With HSE06, we obtain for wurtzite-derived Mg2PN3 a computed smallest direct gap of 5.845 eV and a hole mass (harmonic mean over directions) of 1.097 m_e. Calculations on Cu2CdGeTe4 [I-42m] (-1% uniaxial strain along [001]) with HSE06 yield a computed smallest direct gap of 0.692 eV. Calculations on tetragonal SnZnAg2S4 [P-42c] with HSE06 yield a computed smallest direct gap of 1.507 eV. With r2SCAN+D3(BJ), we obtain for N3I [Cmc21] (at 4 GPa) a computed smallest direct gap of 1.550 eV. Calculations on C7H7ClO4 [P-1] (at 2 GPa) with LDA yield a computed smallest direct gap of 2.598 eV. Calculations on trigonal AlGa3Se3S [P3m1] with r2SCAN+D3(BJ) yield a computed smallest direct gap of 1.704 eV. With HSE06, we obtain for orthorhombic TaY3O7 [Cmcm] (+2.25% [001]/[100] shear strain) a computed smallest direct gap of 5.258 eV, an energy relative to the unstrained cell of 2.174 meV/atom and a shear stress of 2.364 GPa. Calculations on tetragonal Al2IrCoBe8 [P-4m2] with LAK yield a computed smallest direct gap of 0.715 eV. With HISS, we obtain for triclinic C12H12Cl4N2Pt [P-1] a computed smallest direct gap of 2.495 eV. Calculations on 6H-SiC [P63mc] with r2SCAN0 yield a computed smallest direct gap of 5.192 eV. Experiment gives SiC (3C, F-43m) a smallest direct gap of 6.0 eV (298 K). Calculations on SiSn [P63mc] with HSE06 yield a computed smallest direct gap of 1.034 eV, a shear modulus (Hill average) of 44.01 GPa, a Young's modulus (Hill average) of 107.8 GPa, an elastic constant C11 of 129.7 GPa, an elastic constant C12 of 38.62 GPa and an elastic constant C13 of 27.10 GPa. With HSE06+D3(BJ), we obtain for TiPt2S5Se [Cm] (+1.5% uniaxial strain along [100], other dimensions held) a computed smallest direct gap of 1.431 eV. With HSE06, we obtain for α-PbO2-type GeO2 a computed smallest direct gap of 4.101 eV. In the lab, GeO2 (rutile, P42/mnm) shows an optical gap of 5.35 eV (direct-allowed transition). With r²SCAN, we obtain for monoclinic NaP3O8 [C2/m] a computed smallest direct gap of 5.516 eV. Calculations on Zn2Si2PSb2As [C2] (+4.5% biaxial strain in the (001) plane) with r²SCAN yield a computed smallest direct gap of 0.318 eV. With HSE06, we obtain for monoclinic PbO2 [C2/m] a computed smallest direct gap of 0.771 eV. With r2SCANh, we obtain for rhombohedral CdGaInO4 [R3m] (same cell size and shape as InGaZnO4) a computed smallest direct gap of 2.419 eV. With r²SCAN, we obtain for orthorhombic Ti3SrBa2O9 [Amm2] ((010) in-plane biaxial strain of -4.5%) a computed smallest direct gap of 2.486 eV. With evGW@r2SCAN, we obtain for hexagonal ScRbTe2 [P63/mmc] a computed smallest direct gap of 3.277 eV. With HSE06, we obtain for monoclinic CdCu2GeS3Se [Cm] a computed smallest direct gap of 1.460 eV, a shear modulus (Hill average) of 28.43 GPa, a Young's modulus (Hill average) of 74.87 GPa, a Poisson's ratio (Hill average) of 0.317, a longitudinal speed of sound in a polycrystal of 4.679 km/s and a transverse speed of sound in a polycrystal of 2.422 km/s. Calculations on tetragonal AlLuZnTe4 [I-4] with HSE06 yield a computed smallest direct gap of 2.900 eV. With HSE06, we obtain for tetragonal TiCu2Rb2S4 [P42/mcm] ((001) in-plane biaxial strain of +1%) a computed smallest direct gap of 3.010 eV. With TASK, we obtain for hexagonal CO2 [P6222] a computed smallest direct gap of 8.038 eV. With HSE06, we obtain for CaHgAs [C2/m] (remark: doubtful) a computed smallest direct gap of 1.089 eV. With r2SCAN0, we obtain for Cu2GeO3 [Cc] a computed smallest direct gap of 2.522 eV. Calculations on rhombohedral BeCs4AsP [R3m] with HSE06 yield a computed smallest direct gap of 1.862 eV and a hole mass (harmonic mean over directions) of 1.250 m_e. Calculations on PbSb2O6-type SrSb2O6 [P-31m] with PBE0@PBE yield a computed smallest direct gap of 5.672 eV. With QSGW, we obtain for monoclinic PtPbO4 [P2/m] (same cell size and shape as SnPtO4) a computed smallest direct gap of 2.474 eV. Calculations on rhombohedral Al2Bi2BaO7 [R32] (-3% strain along [0001], no Poisson relaxation) with HSE06 yield a computed smallest direct gap of 4.713 eV, an energy relative to the unstrained cell of 4.955 meV/atom and a uniaxial stress, positive in tension of -2.683 GPa. With HSE06, we obtain for Ge2H12B2N2 [P21/c] a computed smallest direct gap of 5.104 eV. Calculations on C6H10INPbS2 [P-1] with HSE06+D3 yield a computed smallest direct gap of 3.877 eV and a hole mass (harmonic mean over directions) of 2.060 m_e. With B1WC, we obtain for cubic SnS2 [Fd-3m] (at 2 gigapascals) a computed smallest direct gap of 2.252 eV. When SnS2 (P-3m1) at ambient pressure is measured, the smallest direct gap is 2.88 eV (optical measurement).